DFT results

Hf2Si [I4/mcm], +2.4% biaxial strain in the (001) plane by hybrid DFT (HSE06) -> lowest zone-center optical phonon frequency (negative if imaginary) 100.5 cm⁻¹
Rb4CsH5 [R-3m] by PET-MAD-S 1.6 (machine-learned potential) -> formation energy per atom -0.24 eV/atom
hexagonal GaAuZr [P6₃/mmc] by PET-OMat-S (machine-learned potential) -> elastic Debye temperature θD 264.8 K
rhombohedral TiCdO₃ [R3c] by evGW0@r2SCAN -> theoretical lowest direct bandgap 4.188 eV [measured: TiCdO3 (Pnma): band gap 2.8 eV (powder, diffuse reflectance)]
trigonal AlGa₂InP₄ [P3m1] by DFT (r2SCAN) -> cell volume per atom 21.6 Å3/atom
cubic SnTi₃ [Pm3̄m] by PET-MAD-S 1.6 (machine-learned potential) -> lowest zone-center optical phonon frequency (negative if imaginary) 171.0 cm⁻¹
tetragonal LiKO [P4/nmm] by PET-OMat-S (machine-learned potential) -> cell volume per atom 14.0 Å3/atom
trigonal HgCd₅Se₄Te₂ [P3m1], uniaxially strained by +4.5% along [112̄0] by GAM -> cell volume per atom 34.6 Å3/atom
orthorhombic NiPdSr [Imma] by DFT-PBEsol -> elastic Debye temperature θD 278.6 K
tetragonal CuPd₂Ti [I4/mmm] by DFT-PBEsol -> cell volume per atom 13.8 Å3/atom
tetragonal ZrSc₂MgO [P4/mmm] by DFT-PBEsol -> formation energy per atom -1.24 eV/atom
rhombohedral Cd₃Hg₂S₅ [R3m] by HSEsol -> theoretical lowest direct bandgap 1.189 eV